mBEEF run on Ga3AlAs3Sb [R3m, rhombohedral] (remark: doubtful: it includes the strain energy of another functional's geometry) finished: formation energy = -0.39 eV per atom
HSE run on La3TiBi5 [P6_3/mcm, hexagonal], Ca on the La site, 1 in every 12 substituted finished: substitution energy = 0.88 eV
GGA-PBEsol run on copper indium ditelluride [I-42d, tetragonal] finished: computed gap between filled and empty levels = 0.040 eV
MACE-MPA-0 (machine-learned potential) run on β-zinc molybdenum oxide finished: volume = 11.5 Å³ per atom; vs measured: ZnMoO4 (P-1): volume 14.27 Å³/atom (diffraction)
GGA-PBEsol run on Ti6Ni3AgAl2 [I4mm, tetragonal] finished: computed band gap = 0.00 eV
WC run on InAl7PAs7 [Cm], neutral H interstitial, 32-atom cell, from the pure elements (remark: doubtful: it includes the strain energy of another functional's geometry) finished: formation energy = 1.68 eV
optB88-vdW run on ScNbAs [P4/nmm] finished: density of states within about 0.4 eV of the Fermi level = 0.668 states/eV per atom
HSE run on CuGeP2 [I-42d, tetragonal], (110) surface, 7.5 Å thick (remark: doubtful: it includes the strain energy of another functional's geometry) finished: surface energy = 0.71 J/m²
GGA-PBEsol run on Co7Al [Fm-3m, cubic], Ir on the Co site (next to 12 Co), 1 in every 28 substituted finished: density of states within about 0.4 eV of the Fermi level = 1.392 states/eV per atom, spin polarisation near the Fermi level = -43.22 %, net spin moment of the cell = 35.52 μB, largest spin moment on one atom = 1.509 μB
optB88-vdW run on Hf2AlGe4 [P-4m2, tetragonal] finished: density of states within about 0.4 eV of the Fermi level = 0.277 states/eV per atom
LDA run on chalcopyrite cadmium germanium diarsenide, Ru on the Ge site, 1 in every 8 substituted (remark: doubtful: it includes the strain energy of another functional's geometry) finished: substitution energy = 1.40 eV
HSE run on FeCoPt [I4mm], (100) surface, 6.7 Å film finished: magnetic moment = 1.92 μB per atom
PBEsol+DMFT run on D019 MoCo3 finished: largest lasting moment of a d shell in the paramagnet = 0.250 μB, largest instantaneous moment of a d shell = 1.772 μB
LDA run on Rh2Pd [P-3m1, trigonal], Ag on the Pd site, 1 in every 9 substituted finished: density of states within about 0.4 eV of the Fermi level = 1.575 states/eV per atom
HSEsol run on LaPtAs [P6_3/mmc, hexagonal], P on the As site, 1 in every 12 substituted finished: density of states within about 0.4 eV of the Fermi level = 0.234 states/eV per atom
HSE run on strontium tellurate [C2/c, monoclinic], (001) surface, 4.1 Å thick finished: electron affinity = 3.64 eV